Calculated properties

According to PBEsol, wolframite-type ScTaO₄ has a crystal density of 6.917 g/cm3, a mean nearest-neighbour distance of 1.955 Å, a lattice parameter a of 4.804 Å, a length of lattice vector b of 5.679 Å, a unit cell dimension c of 5.104 Å and an angle between the a and c axes of the conventional cell of 91.44 deg.
According to PBEsol, BN (F4̄3m) (-1% [110] uniaxial strain) has a Hill shear modulus of 393.6 GPa, a polycrystalline Young's modulus (Hill) of 887.3 GPa, an E_strain of 1.724 meV atom⁻¹, a uniaxial stress (+ tensile, − compressive) of -9.300 GPa and an isotropic Poisson ratio (VRH) of 0.127. Measurements on unstrained BN (cubic, F-43m) find a shear modulus of 405 GPa (polycrystal, 298 K, binderless sintered, grain size 2-12 um), a Young's modulus of 900 GPa (polycrystal, 298 K, binderless sintered, grain size 2-12 um) and a Poisson's ratio of 0.15.
According to GLLB-SC, zincblende InP (F4̄3m) (under an applied pressure of 3 GPa) has a direction-averaged hole mass mh (harmonic mean) of 0.199 m_e. In experiments on InP (F-43m) at ambient pressure, the hole mass is 0.56 m_e (300 K).
According to PET-OMat-S (machine-learned potential), Zr3NbN4 (Cmmm) has an average volume per atom of 11.8 Å³ per atom.
According to PET-OMAD-S (machine-learned potential), VNbC (P3m1) has a lowest optical phonon frequency at Γ (imaginary shown as negative) of 190.5 cm⁻¹.
At the PBEsol level, Y₂AsP (P4/mmm) shows a transverse acoustic velocity vT in polycrystalline form of 3.374 km/s and a Debye temperature from elastic wave velocities of 391.8 K.
According to PBEsol, B2 RuSi (+1.5% [110] uniaxial strain) has a directionally averaged bare plasma frequency of 5.383 eV, a directionally averaged resistivity–mean free path product of 18.68 10⁻¹⁶ Ω m², an E_strain of 1.772 meV atom⁻¹ and a uniaxial stress (+ tensile, − compressive) of 3.325 GPa.
At the PET-OMAD-S (machine-learned potential) level, LiLa₃ (Pm3̄m) shows a Hill shear modulus of 9.48 GPa, a polycrystalline Young's modulus (Hill) of 25.00 GPa, an isotropic Poisson ratio (VRH) of 0.319, a longitudinal acoustic velocity (polycrystalline average) of 2.501 km/s, a transverse acoustic velocity vT in polycrystalline form of 1.288 km/s and a Debye temperature from elastic wave velocities of 137.0 K.
At the GLLB-SC level, HgBeS₂ (R3m) shows an electron effective mass m* of 0.19 m_e.
At the r2SCAN level, rocksalt NbC (under biaxial strain of -0.8% in the (111) plane) shows an average volume per atom of 11.1 Å³ per atom. When unstrained NbC (Fm-3m) is measured, the volume is 11.16 Å³/atom (diffraction).
At the PBEsol level, anatase TiO₂ (I4₁/amd) (under biaxial strain of -1% in the (001) plane) shows a lattice parameter a of 3.736 Å, a unit cell dimension c of 9.718 Å, a crystal density of 3.912 g/cm3, a mean nearest-neighbour distance of 1.917 Å, a shortest bond length from O to its first coordination sphere of 1.917 Å and a longest O–neighbour distance in the first coordination sphere of 1.996 Å. As measured, unstrained TiO2 (anatase, I41/amd) has a = 3.78, c = 9.52 Å and a density of 3.9 g/cm³.
According to EAM (force field), β1-Cu₃Al (Fm3̄m) (under biaxial strain of +0.8% in the (001) plane) has an average volume per atom of 11.3 Å³ per atom.
At the PBEsol level, ScGaN₂ (R3̄m) shows an average volume per atom of 10.3 Å³ per atom.
According to PET-MAD-S 1.6 (machine-learned potential), B3AlN4 (P3m1) has an average lattice thermal conductivity at 300 K of 156.6 W m⁻¹ K⁻¹, a κph(300 K) perpendicular to the c axis of 184.8 W m⁻¹ K⁻¹, a κL along the c axis at 300 K of 100.0 W m⁻¹ K⁻¹ and an average lattice thermal conductivity of the isotopically pure crystal at 300 K of 173.7 W m⁻¹ K⁻¹.
At the LDA level, Cu₃In₂GaO₆ (C2/m) (remark: doubtful: it includes the strain energy of another functional's geometry) shows a CuGaO₂–CuInO₂ mixing energy (R3̄m endmembers as reference) of 12.81 meV atom⁻¹.
At the PET-OMAD-S (machine-learned potential) level, CaB₆ (Pm3̄m) (remark: without LO-TO splitting) shows a highest Γ-point phonon frequency of 1257 cm⁻¹. Experimentally, it has a highest zone-centre phonon of 1291 cm⁻¹ (13 K, Raman scattering).